Calculated properties

DFT (r2SCAN) run on ordered Zr0.5Ti0.5Sb (No. 4), (100) facet, 11.0-Å-thick slab finished: γ_surf = 1.1 J m⁻²
DFT (PBEsol) run on Ca4IrCu (No. 15) finished: wavenumber of the lowest-lying optical phonon at the Brillouin zone centre (negative if imaginary) = 39.66 cm⁻¹
HSE12 run on SrIr2Si2 (No. 139), (100) facet, 16.4-Å-thick slab (remark: doubtful: it includes the strain energy of another functional's geometry) finished: γ_surf = 1.8 J m⁻²
hybrid DFT (HSE06) run on MgAuF5 (No. 2), neutral Mg self-interstitial, 28-atom host supercell finished: calculated electronic gap between occupied and empty levels = 2.014 eV
AM05 run on HfGe5N8 (No. 166), neutral vacant N site (next to 4 Ge), 28-atom host supercell, chemical potentials taken from the elemental phases (remark: doubtful: it includes the strain energy of another functional's geometry) finished: energy of formation = 2.8 eV
r2SCAN0 run on shortite Na2Ca2C3O9, Cl-on-O substitution (site 3 of 4), Cl doping level: 11.1% finished: calculated largest energy gap near the Fermi level = 4.638 eV, calculated electronic gap between occupied and empty levels = 4.638 eV, total spin moment ms of the cell = 1 Bohr magnetons, maximum site-projected spin moment = 0.232 Bohr magnetons [expt.: undoped Na2Ca2C3O9 (Amm2): optical gap 6.05 eV (powder, UV cutoff edge in diffuse reflectance)]
DFT (r2SCAN) run on Ta5Mn4Fe (No. 123) finished: magnetic moment = 0.1 μB/atom
DFT (r2SCAN) run on Ta3VCr7Al (No. 156), neutral vacant Cr site (site 1 of 3), 36-atom host supercell finished: average outward relaxation of the first-neighbor shell around the defect = -0.080 Å, maximum host-atom displacement = 0.083 Å
hybrid DFT (HSE06) run on Ag2HgO4 (No. 88), neutral vacant Ag site, 28-atom host supercell (remark: doubtful) finished: calculated largest energy gap near the Fermi level = 0.749 eV
DFT (PBEsol) run on FeNi5P (No. 123), Co-on-Fe substitution, 1 out of 4 finished: substitution energy E_sub = 0.5 eV
DFT (r2SCAN) run on Zn2SiO4 (No. 121) finished: electron band mass = 0.37 m0
PET-OMat-S (machine-learned potential) run on La2CoAl8 (Cmmm), Hg substituting for Al (site 3 of 3), 1 in 24 finished: substitution energy E_sub = 0.7 eV
DFT (PBEsol) run on NbMoO4 (No. 119), neutral vacant Mo site, 30-atom host supercell finished: DOS near EF (about ±0.4 eV) = 0.358 states/eV per atom
hybrid DFT (HSE06) run on Ni (No. 166) finished: magnetic moment = 0.8 μB/atom [expt.: Ni (Fm-3m): saturation moment per atom 0.6 μB (bulk value)]
DFT-LDA run on Al7P2As3Sb2 (R3m), Si substituting for P (site 2 of 2), 1 in 8 (remark: doubtful: it includes the strain energy of another functional's geometry) finished: substitution energy E_sub = 1.7 eV
ωB97X run on Ga2Al2P3Sb (No. 156), neutral Al-on-Sb antisite defect, 32-atom host supercell (remark: doubtful) finished: total spin moment ms of the cell = 0.500 Bohr magnetons, maximum site-projected spin moment = 0.062 Bohr magnetons